First-principles data

orthorhombic TiW (Cmmm) (+3.6% shear strain between [010] and [100]) was studied in EAM (force field), where its lowest optical phonon at the zone centre (negative if imaginary) equals 99.16 cm⁻¹. triclinic barium nickel diphosphate (BaNiP₂O₇) (P-1) was studied in PBE+U, where its formation energy equals -2.8 eV/atom. Within LDA, InGa3N2As2 (Amm2) is found to have a density of 6.093 g/cm³, a mean distance to the nearest neighbour of 2.132 Å, a lattice constant a of 3.698 Å, a lattice constant b of 7.071 Å, a lattice constant c of 10.46 Å and a mean distance from the N site to its 4 nearest neighbours of 2.079 Å. trigonal WMoAl₁₀ (P312) (at 8 GPa) was studied in r2SCAN, where its density of states within about 0.4 eV of the Fermi level equals 0.158 states/eV per atom. Within PBEsol, rhombohedral HfZr₂Ti₂N₅ (R-3m) (-2.4% biaxial strain in the (0001) plane) is found to have a strain normal to the (0001) plane of 1.961 %. orthorhombic BaSnZr₂O₆ (Pmm2) (+1% biaxial strain in the (001) plane, other dimensions held) was studied in PBEsol, where its electron effective mass equals 0.81 m_e. Experimentally, SiO2 (P42/mnm) has an optical gap of 8.75 eV (single crystal, 290 K, optical absorption threshold). Within PBE0@PBE, cubic silicon(IV) oxide (SiO₂) (P2₁3) is found to have a computed smallest direct gap of 8.174 eV. Within PBE+U, CdMnS2 (Cm) is found to have an electron effective mass of 0.21 m_e. monoclinic yttrium digermanate (Y₂Ge₂O₇) (C2/m) (on the lattice of Y2Si2O7) was studied in PBEsol, where its elastic Debye temperature equals 320.7 K. Within PBEsol, monoclinic V₂TaNbSe₈ (C2/m) is found to have a formation energy of -0.6 eV/atom. Within WC, tetragonal CoPtMnNi (P4mm) is found to have a density of states within about 0.2 eV of the Fermi level of 1.449 states/eV per atom, a mean Fermi velocity of 1.969 10⁵ m/s, a spin polarisation near the Fermi level of 0.15 % and a largest spin moment on one atom of 2.753 μB. La2BiF2Cl (P4mm) was studied in PET-MAD-S 1.6 (machine-learned potential), where its volume equals 23 Å³/atom. orthorhombic Pd₃Nb₂S₈ (Pbam) was studied in r2SCAN (remark: doubtful), where its electron effective mass equals 0.75 m_e. tetragonal In₂AlP₂As (I-4m2) was studied in GFN1-xTB (tight binding), where its shear modulus (Hill average) equals 22.71 GPa, its Young's modulus (Hill average) equals 61.08 GPa, its elastic constant C11 equals 103.9 GPa, its elastic constant C12 equals 40.78 GPa, its elastic constant C13 equals 55.01 GPa and its elastic constant C33 equals 81.29 GPa. SnGeSi4O12 (C2) was studied in rigid-ion Morse (force field), where its volume equals 14 Å³/atom. Within PBEsol, a free-standing 2D crystal of CdPSe₃ is found to have a lowest optical phonon at the zone centre (negative if imaginary) of 14.32 cm⁻¹.